Calculated properties

BaLaPt₂Zn₂ (No. 164) by PBEsol -> formation energy from the elements -0.73 eV/atom
CaAgZnSi₂ (No. 119) by LDA -> elastic modulus C33 182.7 GPa, elastic modulus C44 58.12 GPa, Poisson's ratio (Voigt–Reuss–Hill average) 0.265, longitudinal sound velocity vl (polycrystalline) 5.544 km/s, aggregate shear-wave velocity VS 3.138 km/s, Debye temperature ΘD from the average sound velocity 400.3 K
TaPd₂ (No. 63), -0.8% biaxial strain parallel to (001) by HSE06 (remark: without LO-TO splitting) -> highest Γ-point phonon frequency 231 1/cm
NaHgInBr₆ (No. 149) by HSE06 -> calculated bandgap 2.99 eV
HfSnS2Se2 (Cm), -3% uniaxial strain along [001] by r2SCAN+D3(BJ)-ATM -> E(ε) − E(0) 6.906 meV/atom, uniaxial stress σ (positive in tension) -2.989 GPa
HgHfI₆ (No. 148) by r2SCAN (remark: without LO-TO splitting) -> highest Γ-point phonon frequency 145 1/cm
barium cadmium tantalate (No. 164) by HSE06 -> density 7.865 g/cm3, average nearest-neighbor distance 2.173 Å, cell parameter a 5.879 Å, lattice constant c 7.268 Å, mean distance between the cadmium site and the 6 closest atoms 2.256 Å [experimental value: a = 5.871, c = 7.242 Å (powder XRD)]
Na₂HgGeSSe₃ (No. 8) by PBEsol (remark: doubtful) -> average high-frequency dielectric constant 7.036, directionally averaged long-wavelength refractive index 2.652
Rb2TeBr4 (I4/mmm) by r2SCAN -> calculated bandgap 2.05 eV
HfTaGaC (No. 164), +0.5% biaxial strain parallel to (11-20) by r2SCAN+SOC -> density of states within about 0.2 eV of the Fermi energy 0.287 states/eV per atom, E(ε) − E(0) 0.834 meV/atom, mean biaxial stress (tension positive) 1.804 GPa
Ni₂Fe₃ (No. 71) by PBEsol -> density 8.711 g/cm3, average nearest-neighbor distance 2.472 Å, cell parameter a 2.472 Å, lattice parameter b 3.509 Å, lattice constant c 12.52 Å, mean distance between the nickel site and the 8 closest atoms 2.477 Å
CH₅NO₂ (No. 7), under an applied pressure of 3 GPa by HSE06+D3(BJ) (remark: without LO-TO splitting) -> highest Γ-point phonon frequency 3328 1/cm
AgHfZn₄ (No. 191) by PBEsol (remark: doubtful: two programs disagree under PBEsol) -> softest optical mode frequency at q = 0 (negative if unstable) 78.61 1/cm
CaYAgIn (F-43m) by r2SCAN -> cell parameter a 7.446 Å, density 5.657 g/cm3, average nearest-neighbor distance 3.224 Å
In₂GaAl₂As₅ (No. 160), under an applied pressure of 1 GPa by HSE06 -> calculated bandgap 1.07 eV
cubic barium ruthenate by PBEsol -> cell volume per atom 12.5 Å³ per atom [experimental value: BaRuO3 (R-3m): volume = 13.78 Å³/atom (diffraction)]